| formula | space group | system | method | remark | conduction band minimum below the vacuum level [eV] | measured |
|---|---|---|---|---|---|---|
| Cd2HgSTe2 | Imm2 | (010) surface, 4.5 Å film | PBEsol | - | 4.11 | - |
| 2H-AlAuO₂ (101̄0) | P6₃/mmc | 12.7 Å slab | PBE | - | 4.63 | - |
| ordered Mg₀.₅Zn₀.₅O | - | thin (001)-oriented layer, approximately 9 Å thick, {100} in cubic notation | PBE | - | 3.30 | - |
| zinc-blende InP (110) | - | 16.9 Å slab | PBE0@PBE | - | 3.78 | electron affinity = 4.4 eV ((110) face, derived from the photoelectric threshold) |
| ordered In₀.₅Ga₀.₅S₀.₅Se₀.₅ | R3m | 2D sheet, 1L | HSE06@PBE | doubtful | 4.21 | - |
| ScAlN2 | P4/mmm | (110) surface, 6.4 Å film | PBEsol | - | 2.35 | - |
| tetragonal double perovskite GaSr₂SbO₆ (100) | - | 11.0 Å slab | PBEsol | - | 4.98 | - |
| WSSe | P3̄m1 | 2D sheet, 2 monolayers | r²SCAN | - | 4.30 | - |
| SnSSe | P3m1 | 2D sheet, 2 monolayers | PBE+D3(BJ) | - | 5.45 | - |
| ordered PbZr₀.₅Ti₀.₅O₃ (010) | Amm2 | 16.0 Å slab | r²SCAN | - | 2.81 | - |
| ReTaS₄ | Pm | 2D sheet, 2 monolayers | optB86b-vdW | doubtful | 4.62 | - |
| B₂NP (112̄0) | P3m1 | 8.6 Å slab | HSE06@PBE | - | 3.38 | - |